Simulation summary

We ran PET-OMat-S (machine-learned potential) on L12 Ni3Ge and found that its cell volume per atom is 11.4 Å³ per atom.

We ran PET-MAD-S 1.6 (machine-learned potential) on HgMg2SSe2 in P3m1 and found that its cell volume per atom is 26.2 Å³ per atom.

When Mg1 O2 in Pa-3, #205 (uniaxial [001] strain of -1.5%) is calculated with HSE, the cell volume per atom is 9.3 Å³ per atom.

When Ge1 Li2 Pb1 S4 in I-42m, #121 is calculated with r2SCAN+rVV10+SOC, the cell volume per atom is 20.6 Å³ per atom.

We ran GGA-PBEsol on La5Cu in P4/mmm and found that its cell volume per atom is 29.8 Å³ per atom.

We ran HSE on BaSi2 in P6/mmm (+0.5% uniaxial strain along [11-20]) and found that its cell volume per atom is 24.8 Å³ per atom. Measurements on unstrained BaSi2 (P6/mmm) find a volume of 26.87 Å³/atom (diffraction).

We ran GGA-PBEsol on I4 K1 Rb2 Tl1 in P2/m, #10 and found that its cell volume per atom is 45.1 Å³ per atom.

We ran PET-OMAD-S (machine-learned potential) on Ca2 Se3 Sn1 in Immm, #71 and found that its cell volume per atom is 25.9 Å³ per atom.

When I2 O1 Ru1 in Immm, #71 is calculated with vdW-DF3-opt2, the cell volume per atom is 24.1 Å³ per atom.

When Cu3 Sr1 in R-3m, #166 is calculated with HSE, the cell volume per atom is 20.7 Å³ per atom.

We ran r²SCAN on Co5 Pd1 in P-3m1, #164 (pressurized to 10 GPa) and found that its cell volume per atom is 11.1 Å³ per atom.

We ran PET-MAD-S 1.6 (machine-learned potential) on Ag3 Fr1 P2 Rb2 in R-3m, #166 and found that its cell volume per atom is 30.3 Å³ per atom.